crystal & symmetry & system & theory & remark & result & experiment \\
\hline
HfTi$_3$O$_8$ & C2/m, No. 12 & +3.6% biaxial strain in the (001) plane & PET-OMat-S (machine-learned potential) & - & ΔE vs. the undeformed cell 27.61 meV/atom; average in-plane stress (σ$_{xx}$ + σ$_{yy}$)/2 (tensile > 0) 10.97 GPa & - \\
CoIrSi$_2$ & P2$_1$, No. 4 & - & LDA & - & volume per atom 11.8 Å3/atom & - \\
NiCo2Si2 & P3m1 & - & LAK & doubtful: it includes the strain energy of another functional's geometry & formation energy -0.02 eV per atom & - \\
Sn$_2$LiAg$_3$H$_4$ & C2, No. 5 & - & PBEsol & - & average distance from the Sn site to its 2 nearest neighbors 2.101 angstrom & - \\
palladium dibromide & C2/c, No. 15 & +1.2% shear strain between [001] and [010] & PBE0@PBE & - & theoretical minimum direct energy gap 2.962 eV & - \\
Na$_2$ZrWS$_4$ & P-6m2, No. 187 & - & SCAN & - & theoretical E$_{gap}$ 0.00 eV & - \\
aluminium arsenate & P3$_1$21, No. 152 & - & PET-OMat-S (machine-learned potential) & - & volume per atom 14.6 Å3/atom & volume 13.61 Å³/atom (173 K, diffraction) \\
TiSi & Cmmm & -3.6% uniaxial strain along [001], other dimensions held & MACE-MPA-0 (machine-learned potential) & without LO-TO splitting & ω$_{max}$(Γ) 425 cm^-1 & - \\
Zr$_6$Co$_7$Al$_{16}$ & Fm-3m, No. 225 & - & PBE & - & maximum spin magnetic moment on a single atom 0.160 Bohr magnetons & - \\
Pb3SnRu2O9 & P4/mmm & +1.5% biaxial strain in the (110) plane & PBE & doubtful: the average over energy may be far from the value at the Fermi level itself, and can even change the other way & electronic DOS in a window of about ±0.4 eV centered on the Fermi energy 0.355 states/eV per atom; spin polarisation in the vicinity of the Fermi level -20.18 % & - \\
wurtzite indium(III) nitride & - & - & LDA & - & bulk elastic modulus 144 GPa & bulk modulus 140 GPa (wurtzite, X-ray) \\
Mo2O3S3 & C2/m & - & PBEsol & - & lattice constant a 8.463 angstrom; lattice constant b 9.337 angstrom; unit-cell edge length c 3.761 angstrom; ρ$_{calc}$ 3.756 g/cm^3; average distance from each atom to its closest neighbor 2.047 angstrom; lattice parameter β (conventional cell) 90.03 ° & - \\